First-principles data

GaThN (space group Cmcm) | r2SCAN+rVV10 | enthalpy of formation: -1.3 eV atom⁻¹
Li2IrZn (space group F-43m) | DFT (LDA) | net spin moment: 0.0 Bohr magnetons per atom
RbWCl6 (space group R-3) | r2SCAN+rVV10 | net spin moment: 0.0 Bohr magnetons per atom
SrSn(CO3)2 (space group R3m) | DFT-HSE06 | calculated smallest direct gap: 4.50 eV | calculated band gap with SOC: 3.71 eV
TlNO3 (space group R3m) | DFT-HSE06 | calculated smallest direct gap: 4.82 eV
PdSiS3 (space group Pmma) | HSE06+D3 | net spin moment: 0.0 Bohr magnetons per atom
RbUO3Cl (space group P21/m) | DFT-r2SCAN | density: 5.30 g/cc | signed distance to the hull of all other phases (positive above): -18 meV per atom | cohesive energy of the solid: 5.60 eV atom⁻¹
Na2TiF6 (space group P321) | DFT-r2SCAN | atomic volume: 14 A^3/atom; vs measured: Na2TiF6 (P-3m1): volume = 13.93 Å³/atom (diffraction)